Calculated properties

barium rhodium boride BaRh2B2 [I4/mmm, #139]
functional: r²SCAN
volume: 18 A^3/atom
experimental value: volume 17.24 Å³/atom (diffraction)

Li3SrAlS4 [I222]
functional: r²SCAN+rVV10
volume: 19 A^3/atom